rev-vdW-DF2 gives Mo₄SeS (space group P-3m1, no. 164) a formation energy from the elements of 0.07 eV per atom.

MACE-MPA-0 (machine-learned potential) gives Al₂Ba (space group Fd-3m, no. 227) an average volume per atom of 25.9 Å^3/atom.

SevenNet-l3i5 (machine-learned potential) gives Hf3SnS8 (space group P-4m2) a lowest zone-center optical phonon frequency (negative if imaginary) of -28.52 cm⁻¹.

PBE+D3(BJ) gives ReMo₂WS₈ (space group Imm2, no. 44) an a of 3.140 Å, a cell length b of 24.11 Å, a lattice parameter c of 5.449 Å, a calculated density of 6.588 g/cm³ and an average nearest-neighbor distance of 2.395 Å.

HSE06@PBE predicts that CdI2-type MgBr₂ (space group P-3m1, no. 164) has a calculated Eg of 5.55 eV. Measurements on it find a band gap of 8.2 eV.

GGA-PBE gives zincblende SiGe (-2.25% (001) biaxial strain) a strain energy of 10.64 meV/atom and a mean biaxial stress (tension positive) of -3.541 GPa.

DFT-LDA gives SnSiO4 (space group I-4m2) (remark: doubtful: it includes the strain energy of another functional's geometry) a formation energy from the elements of -2.35 eV per atom.

GGA-PBEsol predicts that TaVO5 (space group P2/m) (at 15 GPa) has a calculated min. direct gap of 0.887 eV.

GGA-PBE gives Nb₂CN (space group P4/mmm, no. 123) an average volume per atom of 11.0 Å^3/atom.

GLLB-SC gives Ge₂NI (space group Pmn2₁, no. 31) (remark: doubtful) a hole effective mass (harmonic mean over directions) of 0.424 m₀.

SevenNet-0 (machine-learned potential) gives Ir2PtNiGe4 (space group Pm) a Hill-averaged shear modulus GH of 29.88 GPa, a VRH-averaged elastic modulus E of 83.51 GPa, a Poisson's ratio (Hill) of 0.398, a polycrystalline longitudinal sound velocity of 3.781 km s⁻¹, a vt (polycrystal) of 1.559 km s⁻¹ and a Debye temperature derived from elastic moduli of 209.8 K.

PBE+D3(BJ) gives ScSbSe₂Te (space group R3m, no. 160) (remark: without LO-TO splitting) a highest phonon wavenumber at q = 0 (without LO–TO splitting) of 254 cm⁻¹.

SCAN gives InGa4P5 (space group R3m) (at 1.5 GPa) a hole effective mass (harmonic mean over directions) of 0.284 m₀.

BLYP predicts that B2 MnPd (space group Pm-3m) (remark: not the ground state) has a calculated Eg of 0.00 eV. In experiments on MnPd (P4/mmm), the band gap is 0 eV (metallic, no gap).

PET-OMat-S (machine-learned potential) predicts that Sn₆Mn₆Hf (space group P6/mmm, no. 191) has an average volume per atom of 17.5 Å^3/atom.

r²SCAN+rVV10 gives NaCl-type SnS an average volume per atom of 24.1 Å^3/atom. As measured, it has a volume of 24.39 Å³/atom (diffraction).

PET-MAD-S 1.6 (machine-learned potential) gives anti-CdCl2-type Cs₂O (remark: doubtful: it relaxed to a cell whose proportions differ from the given one's by over 8%; without LO-TO splitting) a highest phonon wavenumber at q = 0 (without LO–TO splitting) of 259 cm⁻¹.

MACE-MPA-0 (machine-learned potential) gives Co2Pt5IrSi8 (space group Cm) an average volume per atom of 14.3 Å^3/atom.

GGA-PBEsol predicts that α-PbO2-type TiO₂ (-1% (010) biaxial strain) has an a of 4.496 Å, a cell length b of 5.556 Å, a lattice parameter c of 4.837 Å, a calculated density of 4.390 g/cm³, an average nearest-neighbor distance of 1.864 Å and a min. Ti–1NN distance of 1.864 Å. Experimentally, TiO2 (Pbcn) has a = 4.531, b = 5.501, c = 4.906 Å (powder, on the paper's own axes). Experimentally, unstrained TiO2 (srilankite, Pbcn) has a density of 4.37 g/cm³.

GGA-PBE gives Zr₃HfS₈ (space group I-42m, no. 121) a formation energy from the elements of -1.36 eV per atom.

GGA-PBE predicts that NbAlMg₄O₈ (space group I-4, no. 82) has a bulk modulus B0 of 97 GPa.

GGA-PBEsol predicts that Ti₂BiNaO₆ (space group P4mm, no. 99) (remark: doubtful: it relaxed to a cell whose proportions differ from the given one's by over 8%) has an average electron effective mass of 0.84 m₀.

r2SCAN meta-GGA gives MgZnO2 (space group Cm) an average volume per atom of 11.8 Å^3/atom.

LAK predicts that InTlCd₄Sr₂ (space group R-3m, no. 166) has a calculated Eg of 0.00 eV.

GGA-PBE gives PbCdLa₂ (space group Amm2, no. 38) an avg. Fermi velocity vF of 1.826 10⁵ m/s.

MACE-MPA-0 (machine-learned potential) predicts that GaCa₃ (space group Fm-3m, no. 225) (at 2 gigapascals) has an average volume per atom of 27.7 Å^3/atom.

GGA-PBE gives Al₃Ga₃PSb₅ (space group P3m1, no. 156) an average volume per atom of 28.9 Å^3/atom.

AM05 predicts that In₃PAs₂ (space group P3m1, no. 156) (remark: doubtful: it includes the strain energy of another functional's geometry) has a formation energy from the elements of -0.21 eV per atom.

SCAN gives IrCo₂ (space group I4/mmm, no. 139) (at 10 gigapascals) a N(E) within ~0.4 eV of EF of 1.025 states/eV per atom and a largest on-site spin moment of 1.829 μB.

GGA-PBE predicts that Fe2Co3Ni3 (space group P-4m2) has a calculated density of 8.704 g/cm³, an average nearest-neighbor distance of 2.487 Å, an a of 3.560 Å, a lattice parameter c of 6.992 Å and a mean distance d_avg of the 12 nearest atoms from the Ni site of 2.503 Å.

HSE06@PBE predicts that CdZnTe2 (space group P3m1) (+2% biaxial strain in the (0001) plane) has a calculated min. direct gap of 1.418 eV.

GGA-PBEsol predicts that Al₂CoZr₆ (space group P-62m, no. 189) (remark: doubtful: the k-mesh, or the interpolation on it, may be too coarse) has a N(E) within ~0.2 eV of EF of 1.149 states/eV per atom.